Calculated properties

[r2SCAN] ZnB12O24H10 (space group P21/c): atomic volume = 8.9 Å^3/atom; vs observed: volume = 8.94 Å³/atom (296 K, diffraction)
[HSEsol] MnBaO3 (space group P63mc): site-resolved spin magnetic moment of Mn = 2.49 Bohr magnetons; vs observed: MnBaO3 (hexagonal, P63/mmc): ordered moment = 3 μB (for Mn, 1.8 K)
[revPBE] chalcopyrite AlCuSe2: heat of formation = -0.59 eV atom⁻¹
[rev-vdW-DF2] BeBr2 (space group Ibam): heat of formation = -1.03 eV atom⁻¹; vs observed: formation enthalpy = -353.5 kJ/mol (298.15 K)
[HSE06] trirutile Ta2CoO6, structure from r2SCAN with a Hubbard U correction (remark: on the structure from r²SCAN+U, of the electrons alone, at long wavelengths): refractive index (RI) = 2.19, optical anisotropy Δn = 0.0802
[r2SCAN+rVV10 with independent particles and HSE06's gap, where absorption reaches 1 per μm] InCsCl3 (space group I4/m), at the r2SCAN+rVV10 geometry (remark: by direct transitions alone, 0.12 eV above the indirect gap): calculated Eg,opt = 2.69 eV; vs observed: optical gap = 2.9 eV (charge-ordered distorted double perovskite, 300 K, optical absorbance in diamond anvil cell)
[revPBE+D3] ZrB12 (space group Fm-3m): lattice constant a = 7.322 angstrom; vs observed: a = 7.41 Å (D2f)
[revTPSS] CeAl2 (space group Fd-3m): heat of formation = -0.44 eV atom⁻¹; vs observed: formation enthalpy = -150 kJ/mol (give or take 0.021, at 300 K, by direct isoperibol calorimetry)
[HSE06+D3] NaCl-type SrO: calculated band gap = 4.79 eV; vs observed: band gap = 5.7 eV
[PBE0] W5Si3-type Cr5Si3 (remark: in its own antiferromagnetic order): magnetic moment = 0.00 Bohr magnetons per atom
[PBEsol] chalcopyrite AlCuTe2: lattice constant a = 6.008 angstrom, c-axis length = 11.939 angstrom; vs observed: a = 5.96 Å (chalcopyrite, 300 K)
[r2SCAN with its own U and V] Ta2Mn3O8 (space group I41/a), structure from r2SCAN with a Hubbard U correction: site-resolved spin magnetic moment of Mn = 4.35 Bohr magnetons
[r2SCAN0] MgO (space group Fm-3m): stiffness matrix element C33 = 334 GPa, stiffness matrix element C44 = 165 GPa, stiffness matrix element C66 = 165 GPa; vs observed: C44 = 156.13 GPa (single crystal, 298 K)
[r2SCAN+rVV10] Co2B (space group I4/mcm): magnetic moment = 0.89 Bohr magnetons per atom; vs observed: saturation moment per atom = 0.507 μB (Al2Cu type, bulk magnetic measurements)
[HSE06] c-Zr3N4: calculated band gap = 1.56 eV; vs observed: band gap = 1.6 eV (cubic Th3P4 type, direct; spectroscopy combined with theory, soft X-ray spectroscopy)
[vdW-DF2] orthoferrite FeYO3: calculated band gap = 0.55 eV; vs observed: band gap = 2.6 eV (n-type electrode)
[revTPSS] ulexite (NaCaB5O6(OH)6·5H2O): stiffness matrix element C33 = 58.3 GPa, stiffness matrix element C44 = 16.0 GPa, stiffness matrix element C66 = 10.9 GPa
[RPA] geikielite (MgTiO3) (space group R-3), on the r2SCAN structure: bulk modulus B = 176 GPa; vs observed: bulk modulus = 161 GPa (single crystal, high-pressure single-crystal X-ray diffraction)
[PBE] CsCl-type TlCl (remark: too near zero to be told from an imaginary frequency; without LO-TO splitting): highest phonon wavenumber at q = 0 (without LO–TO splitting) = 18 cm⁻¹; vs observed: zone-centre TO phonon = 63 cm⁻¹ (infrared reflectivity oscillator fit)
[r2SCAN+D4] Na2CdSnS4 (space group C2): atomic volume = 27.4 Å^3/atom
[B3LYP] alpha-SnSe (space group Pnma), at the r2SCAN+rVV10 geometry: calculated direct gap Eg^dir = 1.85 eV; vs observed: smallest direct gap = 1.07 eV (orthorhombic (GeS-type, Pnma), single crystal, 20 K, photoreflectance)
[r2SCAN] URu2Si2 (space group I4/mmm): lattice constant a = 4.165 angstrom, c-axis length = 9.554 angstrom; vs observed: a = 4.196, c = 9.745 Å (diffraction)
[revPBE+D3] SnTl2S3 (space group C2/m) (remark: D3 may have made this false): atomic volume = 28.9 Å^3/atom; vs observed: volume = 27.15 Å³/atom (diffraction)
[rev-vdW-DF2] Ti2Sm2O5S2 (space group I4/mmm): heat of formation = -3.06 eV atom⁻¹
[BLYP] Nb2Mn4O9 (space group P-3c1): static εr = 27.1; vs observed: static permittivity = 16 (at microwave frequency)
[r2SCAN+D4] Th2S3 (space group Pnma): lattice constant a = 10.853 angstrom, b-axis lattice constant = 3.923 angstrom, c-axis length = 10.917 angstrom; vs observed: a = 10.99, b = 3.96, c = 10.85 Å (diffraction, on the paper's own axes)
[BEEF-vdW] uraninite (UO2): magnetic moment = 0.67 Bohr magnetons per atom
[PBE] CdI2-type CoBr2: calculated band gap = 0.35 eV; vs observed: CoBr2 (P-3m1): band gap = 3.0 eV (film, 1 layer, scanning tunnelling spectroscopy)
[vdW-DF3-opt2] CdGeP2 chalcopyrite: atomic volume = 22.6 Å^3/atom; vs observed: volume = 22.15 Å³/atom (diffraction)
[QSGW] pyrochlore Ta2Sn2O7, geometry: r2SCAN: calculated direct gap Eg^dir = 3.38 eV
[HSE06] Bi2O2Se (space group I4/mmm): heat of formation = -0.90 eV atom⁻¹; vs observed: formation enthalpy = -437.7 kJ/mol (298 K, temperature dependence of measured decomposition pressure)
[rVV10] MnCu6La4S10 (space group P-1): calculated band gap = 0.97 eV